DFT results

Within r2SCAN meta-GGA, tetragonal Hf₃MnPd₁₂ intermetallic (space group P4/mmm, #123) (shear strain of +3% between the [001] and [110] directions) (remark: doubtful: the result may have an error that comes from the set-up or the analysis) is found to have a largest local magnetic moment (spin contribution) of 4.356 μ_B. Within HSE06 hybrid DFT, rhombohedral BaNiTe₂O₈ (space group R3̄, #148) (120-degree spiral spin configuration) is found to have a largest local magnetic moment (spin contribution) of 1.690 μ_B and a total energy relative to the ferromagnetically initialised calculation of 0.587 meV per Ni atom. rhombohedral RbPrSe₂ (rubidium praseodymium selenide) (space group R3̄m, #166) (+1.6% isotropic strain within the (101̄0) plane) was studied in HSE06 hybrid DFT, where its largest local magnetic moment (spin contribution) equals 1.912 μ_B. tetragonal GdBi₂O₄Cl (space group P4/mmm, #123) (-2% isotropic strain within the (001) plane) was studied in HSE06 hybrid DFT, where its largest local magnetic moment (spin contribution) equals 6.894 μ_B, its strain energy equals 10.87 meV/atom and its average in-plane stress (tensile positive) equals -5.217 GPa. Within AK13, double perovskite Ca₂MnWO₆ is found to have a largest local magnetic moment (spin contribution) of 4.529 μ_B. Measurements on Ca2MnWO6 (P21/c) find an ordered moment of 4.91 μB (for Mn, 1.9 K, neutron powder diffraction). Within HSE06 hybrid DFT, triclinic C₁₀H₁₀FeN₄O₁₀ (space group P1̄, #2) is found to have a largest local magnetic moment (spin contribution) of 3.607 μ_B. trigonal RbMgCrBr₆ (rubidium magnesium chromium bromide) (space group P312, #149) was studied in M08-HX, where its largest local magnetic moment (spin contribution) equals 3.184 μ_B. Within r2SCAN meta-GGA, monoclinic Cu₂MnSiS₃Se (space group Cm, #8) (2.5 GPa) is found to have a largest local magnetic moment (spin contribution) of 4.317 μ_B. rhombohedral BaCoC₂O₆ (space group R3̄m, #166) (ferromagnetic (0001) sheets with alternating magnetization) was studied in HSE06 hybrid DFT, where its largest local magnetic moment (spin contribution) equals 2.738 μ_B. Within HISS, tetragonal Sm₂CrMoO₈ (samarium chromium molybdenum oxide) (space group I4̄m2, #119) (uniaxial strain ε = +1.5% along [001]) (remark: doubtful: the run may have ended in a false, metastable or unconverged electronic or spin state) is found to have a largest local magnetic moment (spin contribution) of 5.387 μ_B. Within HSE06 hybrid DFT, SrNi3O4 (space group Cmmm) (on the lattice of SrCu3O4) is found to have a largest local magnetic moment (spin contribution) of 1.633 μ_B. Within HSE06 hybrid DFT, tetragonal Ag₂CoSiTe₄ (space group I4̄2m, #121) (+1.6% isotropic strain within the (001) plane) is found to have a largest local magnetic moment (spin contribution) of 2.515 μ_B. monoclinic CrMn₂I₆ (chromium manganese iodide) (space group C2/m, #12) (+1% isotropic strain within the (001) plane) was studied in vdW-DF, where its largest local magnetic moment (spin contribution) equals 4.499 μ_B. Within r2SCAN meta-GGA, orthorhombic lanthanum vanadite (LaVO₃) (space group Imma, #74) is found to have a largest local magnetic moment (spin contribution) of 1.802 μ_B. In the lab, LaVO3 (distorted perovskite, Pnma) shows an ordered moment of 1.3 μB (for V, neutron scattering). rhombohedral RbErS₂ (rubidium erbium sulfide) (space group R3̄m, #166) (2 GPa) was studied in SOGGA, where its largest local magnetic moment (spin contribution) equals 2.723 μ_B. H4CuO2F2 (space group C2/m) was studied in PBEsol+SOC, where its largest local magnetic moment (spin contribution) equals 0.703 μ_B and its max. abs. orbital moment on a single atom equals 0.041 μ_B. Experimentally, it has an ordered moment of 0.8 μB (for Cu, neutron diffraction). tetragonal GdAgSe₂ (gadolinium silver selenide) (space group I4₁md, #109) was studied in HSE12, where its largest local magnetic moment (spin contribution) equals 6.873 μ_B. Within DFT (PBEsol), trigonal Li₃CeSb₂ (lithium cerium antimonide) (space group P3̄m1, #164) (shear strain of +2.4% between the [112̄0] and [11̄00] directions) is found to have a largest local magnetic moment (spin contribution) of 0.876 μ_B, a strain energy of 1.574 meV/atom and a shearing stress of 0.973 GPa. rhombohedral NaFe₂BiO₆ (sodium iron bismuth oxide) (space group R3, #146) (ferromagnetic (0001) sheets with alternating magnetization) was studied in HLE17, where its largest local magnetic moment (spin contribution) equals 3.861 μ_B. cubic Cr₂AuSe₄ (chromium gold selenide) (space group Fd3̄m, #227) (uudd state) was studied in DFT (PBEsol), where its largest local magnetic moment (spin contribution) equals 2.537 μ_B, its relative energy (ferromagnetic start = 0) equals 107.9 meV per Cr atom and its electronic density of states near the Fermi level (within about 0.4 eV) equals 0.510 states/eV per atom. Within MGGAC, cubic Ba₂CePuO₆ (barium cerium plutonium oxide) (space group Fm3̄m, #225) is found to have a largest local magnetic moment (spin contribution) of 3.845 μ_B. Within revTPSS, Ba2CoPtN (space group P4/mmm) (on the lattice of Ca2CoPtN) (remark: doubtful) is found to have a largest local magnetic moment (spin contribution) of 0.004 μ_B. Within r²SCAN+D3(BJ), trigonal Zr₂TiVS₈ (zirconium titanium vanadium sulfide) (space group P3̄m1, #164) is found to have a largest local magnetic moment (spin contribution) of 1.309 μ_B. Within HSE06 hybrid DFT, orthorhombic Sr₂CuF₆ (strontium copper fluoride) (space group Cmce, #64) (+1% [100] uniaxial strain, lateral dimensions fixed) is found to have a largest local magnetic moment (spin contribution) of 0.804 μ_B. orthorhombic Sr₃LaRuZnO₈ (space group Amm2, #38) was studied in HSE06 hybrid DFT, where its largest local magnetic moment (spin contribution) equals 2.114 μ_B. trigonal BaMoV₂O₈ (barium molybdenum vanadium oxide) (space group P3̄m1, #164) was studied in LDA+U, where its largest local magnetic moment (spin contribution) equals 1.126 μ_B. Cu3Nb2S8 (space group P-3m1) (on the lattice of Pd3Nb2S8) was studied in r²SCAN+D3(BJ), where its largest local magnetic moment (spin contribution) equals 0.343 μ_B. Within DFT (PBEsol), rhombohedral MgMn₂SiO₆ (space group R3, #146) (remark: not the ground state) is found to have a largest local magnetic moment (spin contribution) of 4.237 μ_B. rhombohedral CdCrF₆ (cadmium chromium fluoride) (space group R3̄, #148) (same cell size and shape as CdMoF₆) was studied in r2SCAN meta-GGA, where its largest local magnetic moment (spin contribution) equals 1.734 μ_B. Within vdW-DF, stibivanite-2M (Sb₂VO₅) (ferromagnetic (001) sheets with alternating magnetization) is found to have a largest local magnetic moment (spin contribution) of 0.964 μ_B and an energy relative to the solution obtained from ferromagnetic initial spins of -6.01 meV per V atom. CsCr5Se8 (space group C2/m) was studied in HSE06 hybrid DFT, where its largest local magnetic moment (spin contribution) equals 3.217 μ_B. Within HSE06 hybrid DFT, cubic CoCu₃ intermetallic (space group Pm3̄m, #221) (uudd state) is found to have a largest local magnetic moment (spin contribution) of 1.942 μ_B.